Simulation summary

At the r²SCAN level, a (10-10)-oriented wurtzite GaSb surface in P6<sub>3</sub>mc, no. 186 (7.6 Å film) shows an average nearest-neighbour interatomic distance of 2.614 Å, a film thickness measured between the outermost atomic centers of 5.584 Å and a min. internuclear distance of 2.579 Å.
At the GGA-PBEsol level, the (110) surface of MnNiAl2 in P4/mmm (4.0 Å film) shows a workfunction of 4.6 eV.
At the PET-OMat-S (machine-learned potential) level, Mn<sub>2</sub>Fe<sub>5</sub>Co in C2/m, no. 12 shows a cell volume per atom of 11 A^3/atom.
According to GGA-PBEsol, the (010) surface of M'-YTaO4 in P2/c (16.3 Å film) has a valence band maximum below the vacuum level of 7.6 eV.
According to RPBE, a (001)-oriented rocksalt ScSb surface in Fm-3m, no. 225 (8.8 Å film) (remark: doubtful: it includes the strain energy of another functional's geometry) has a surface energy per unit area of 0.4 J/m^2.
According to HSE, Bi<sub>Te</sub> in a sheet of GaTe (1 in 18) has a calculated maximum gap around the Fermi energy of 1.640 eV, a calculated electronic gap between occupied and empty levels of 0.354 eV and a maximum spin magnetic moment on a single atom of 0.182 μB.
At the GGA-PBEsol level, Al<sub>Si</sub> (site 5 of 7) in ordered Si<sub>0.875</sub>Ge<sub>0.125</sub> in Cm, no. 8 (14.3% Al) shows a calculated electronic gap between occupied and empty levels of 0.000 eV.
According to SevenNet-l3i5+D3(BJ) (machine-learned potential), a (010)-oriented ordered Hf<sub>0.5</sub>Zr<sub>0.5</sub>O<sub>2</sub> surface in P2<sub>1</sub>/m, no. 11 (3.6 Å film) has a surface energy per unit area of 1.2 J/m^2.
According to PET-OMat-S (machine-learned potential), ordered Zn<sub>0.25</sub>Cd<sub>0.75</sub>Te<sub>0.5</sub>Se<sub>0.5</sub> in Cmm2, no. 35 has a bulk modulus B of 41 GPa.
At the GGA-PBEsol level, a (001) slab of MgHg<sub>2</sub> (about 14 Å thick (on the ordered crystal's own axes)) shows a unit-cell parameter a of 3.302 Å, a lattice parameter b of 11.37 Å, an average nearest-neighbour interatomic distance of 2.914 Å and an out-of-plane distance between the outermost atoms of 12.11 Å.
At the revPBE+D3(BJ) level, a sheet of PbSnO2 in P4/nmm (1 layer) (remark: doubtful) shows an electron affinity χ of 1.2 eV.
According to LDA, a (11-20)-oriented EuGe2-type SrGe<sub>2</sub> surface (10.3 Å film) (remark: doubtful: it includes the strain energy of another functional's geometry) has a surface energy per unit area of 0.9 J/m^2.
According to GGA-PBE, a (010)-oriented ordered In<sub>0.5</sub>Ga<sub>0.5</sub>P<sub>0.5</sub>As<sub>0.5</sub> surface in Pm, no. 6 (14.2 Å film) (remark: doubtful: it includes the strain energy of another functional's geometry) has a surface energy per unit area of 0.6 J/m^2.
According to GGA-PBEsol, neutral V<sub>C</sub> (site 1 of 4) in ordered Ge<sub>0.5</sub>Si<sub>4.5</sub>C<sub>2</sub> in Cm, no. 8 (42-atom cell, from the pure elements) has an E<sub>f</sub> of 0.7 eV.
According to LDA, Ag<sub>Zn</sub> in ordered Mg<sub>0.5</sub>Zn<sub>0.5</sub>O in Pmn2<sub>1</sub>, no. 31 (1 in 8) has a calculated maximum gap around the Fermi energy of 1.283 eV and a calculated electronic gap between occupied and empty levels of 0.000 eV. In experiments on Mg0.5Zn0.5O (alloy), the band gap is 4.5 eV (film).
According to GGA-PBEsol, InSbSeTe<sub>2</sub> in Imm2, no. 44 has a ΔE<sub>f</sub> of -0.1 eV atom⁻¹.
According to GGA-PBEsol, RbCdBr<sub>3</sub> in Pm-3m, no. 221 has a calculated band gap E<sub>g</sub> of 0.7 eV.
At the revPBE+D3(BJ) level, a (110)-oriented Ca<sub>3</sub>BN<sub>3</sub> surface in P4/mmm, no. 123 (12.5 Å film) shows an electron affinity χ of 1.7 eV.
At the r²SCAN level, neutral V<sub>Zr</sub> in ZrWN<sub>2</sub> in P-6m2, no. 187 (32-atom cell) shows an electronic density of states near the Fermi level (within about 0.4 eV) of 0.394 states/eV per atom.
According to GGA-PBEsol, PdAuSn8 in C222 has a cell volume per atom of 24 A^3/atom.
At the PET-OMat-S (machine-learned potential) level, Sb substituting for Pb in a sheet of PbSn3O4 (1 in 4) shows a substitution energy E<sub>sub</sub> of 0.4 eV.
At the GGA-PBEsol level, Bi<sub>Pb</sub> in ordered PbS<sub>0.5</sub>Se<sub>0.5</sub> in R-3m, no. 166 (1 in 14) (remark: doubtful) shows a substitution energy E<sub>sub</sub> of 0.3 eV.
At the LAK level, a (100)-oriented InGa<sub>2</sub>PSb<sub>2</sub> surface in I-4m2, no. 119 (8.5 Å film) shows a valence band maximum below the vacuum level of 4.6 eV.
At the GGA-PBEsol level, TaNb3Mo2 in P-3m1 shows a unit-cell parameter a of 4.566 Å, a c-axis lattice parameter of 5.532 Å, a density ρ of 10.83 g/cm3, an average nearest-neighbour interatomic distance of 2.753 Å and a min. internuclear distance of 2.747 Å.
At the r²SCAN level, neutral La<sub>i</sub> in CaLaCu<sub>4</sub>Ge<sub>4</sub> in C2/m, no. 12 (30-atom cell, from the pure elements) (remark: doubtful: it includes the strain energy of another functional's geometry) shows an E<sub>f</sub> of 1.4 eV.
At the SevenNet-l3i5 (machine-learned potential) level, TlBiSSe in C2/m, no. 12 shows a cell volume per atom of 29 A^3/atom.
At the r²SCAN level, a (001) slab of MgO (about 8 Å thick, with Ni for the outermost Mg) shows a maximum spin magnetic moment on a single atom of 1.685 μB.
According to AM05, Hg<sub>In</sub> (site 2 of 2) in Sc<sub>2</sub>In<sub>2</sub>AlGaN<sub>6</sub> in Pmm2, no. 25 (1 in 4) (remark: doubtful: it includes the strain energy of another functional's geometry) has a substitution energy E<sub>sub</sub> of 2.1 eV.
At the GGA-PBE level, a sheet of MoReSe2S2 shows a calculated band gap E<sub>g</sub> of 0.0 eV.
According to GGA-PBEsol, HgTe in I-4m2, no. 119 has a cell volume per atom of 27 A^3/atom. In experiments on HgTe (F-43m), the volume is 34.01 Å³/atom (diffraction).
According to r²SCAN, neutral V<sub>Zn</sub> (next to 3 S and 1 Se) in ordered Mg<sub>0.5</sub>Zn<sub>0.5</sub>S<sub>0.5</sub>Se<sub>0.5</sub> in P3m1, no. 156 (48-atom cell) has a calculated maximum gap around the Fermi energy of 2.469 eV and a calculated electronic gap between occupied and empty levels of 0.000 eV.
At the LDA level, CaMgSi in F-43m, no. 216 shows a Θ<sub>D</sub> (elastic) of 450.2 K.